At the r²SCAN level, Na2AlSi3O8(OH) in P-1, No. 2 shows a net moment of 0.00 μB/atom.

According to HSE06, CsCuF6 in R-3, No. 148 has a theoretical band gap of 2.89 eV.

According to r²SCAN, LiMnAs in P-62m, No. 189 has a density of 4.48 g/cm³ and a cohesive energy of 3.17 eV/atom. Experiment gives LiMnAs (LiMnP type, P4/nmm) a density of 4.02 g/cm³ (measured density).

At the r²SCAN level, BaLa2Se4 in I-42d, No. 122 shows a bulk modulus of 54 GPa.

At the r2SCAN+rVV10 level, CuMnI3 in C2221, No. 20 shows a bulk modulus of 21 GPa.

According to r2SCAN+rVV10, Mn5WTe8 in C2, No. 5 (remark: the magnetic order is undecided) has a largest atomic moment of 4.29 μB, a magnetisation of 0.39 T, a size of the spin polarisation at Fermi level of 100 % and a lead of parallel spins over the best other order of -20 meV per magnetic atom.

At the r2SCAN+rVV10 level, Hf2BTe2 in R-3m, No. 166 shows a volume of 22.4 Å³/atom.

According to r²SCAN, ZnFe2S4 in I-4, No. 82 has a density of 3.51 g/cm³ and a cohesive energy of 3.85 eV/atom.

According to r²SCAN, Sc3Hf6Co2Ni6 in P-31m, No. 162 has a density of 9.94 g/cm³, an energy above competing phases of 99 meV/atom, a cohesive energy of 5.50 eV/atom and a states at Fermi level of 0.68 per eV per atom.

According to PBE, CsKPd in Pnma, No. 62 has a net moment of 0.00 μB/atom.

According to PBEsol against the same mixture, K4CrSe2Cl3 in R-3m, No. 166 (compare: mixture) has an energy in PBEsol above the mixture of its competing phases of 48 meV per atom.

According to r²SCAN, Hf2Ta2O9 in P2/c, No. 13 has an energy of formation of -3.40 eV/atom.

According to HSE06, CuAlSiSe4 in I-4, No. 82 has an energy of formation of -0.65 eV/atom.

According to r2SCAN+rVV10, Cu2GaTe3 in Cc, No. 9 has a theoretical band gap of 0.00 eV.

At the r2SCAN+U+rVV10 level, Mn2Mo3O8 in R3m, No. 160 shows a lesser of the donor's d share of the valence edge and the acceptor's d share of the conduction edge of 36 %.

At the r²SCAN level, NiRh2S4 in Fd-3m shows an energy of formation of -0.59 eV/atom.

According to PBE, LiAg2Ge in Fm-3m, No. 225 has a density of 7.37 g/cm³, an energy above competing phases of 1 meV/atom, a cohesive energy of 2.76 eV/atom and a states at Fermi level of 0.26 per eV per atom.

According to r2SCAN+rVV10, CsCoCl4 in P21/c has a density of 3.62 g/cm³, an energy above competing phases of 31 meV/atom and a cohesive energy of 3.27 eV/atom.

According to r²SCAN, Li3FeN2 in P21/m has a density of 3.13 g/cm³ and a cohesive energy of 3.66 eV/atom.

According to HSE06, rock-salt RbH in Fm-3m has a volume of 27.3 Å³/atom. In the lab, RbH (Fm-3m) shows a volume of 27.35 Å³/atom (298 K, diffraction).

According to r²SCAN, TaBO4 in I41/a, No. 88 has a net moment of 0.00 μB/atom.

At the HSE06 level, LaAcAl2O6 in I4/mmm shows a theoretical band gap of 5.19 eV.

At the r²SCAN level, GeAs2Te4 in R-3m shows an energy of formation of 0.02 eV/atom.

According to r2SCAN+rVV10, Tl4ZrO4 in I-4, No. 82 has a volume of 21.6 Å³/atom.

According to r²SCAN, HfVO4 in Imma, No. 74 has a theoretical band gap of 0.36 eV.

According to PBE, Cs4Na2Se3 in C2/m has a density of 3.78 g/cm³, an energy above competing phases of 38 meV/atom and a cohesive energy of 2.49 eV/atom.

At the PBE level, SnO in Pbcm, No. 57 shows an energy of formation of -1.22 eV/atom. In experiments on SnO (P4/nmm), the formation enthalpy is -285.8 kJ/mol (298 K, Barin thermochemical tables).

At the r²SCAN level, TaVSi in Pnma, No. 62 shows an energy of formation of -0.68 eV/atom.

At the PBE level, Cu3Au-type ScPt3 shows a shear modulus of 91.3 GPa and a Young's modulus of 238 GPa.

According to r²SCAN, MnCoIrSi in F-43m has a largest atomic moment of 3.42 μB, a magnetisation of 1.18 T, a size of the spin polarisation at Fermi level of 100 % and a lead of parallel spins over the best other order of 206 meV per magnetic atom.

According to r²SCAN, V3MoIr2B4 in Pmm2, No. 25 has a bulk modulus of 302 GPa.

At the r²SCAN level, CsBa2YPa2O9 in P-3m1, No. 164 shows a theoretical band gap of 3.69 eV.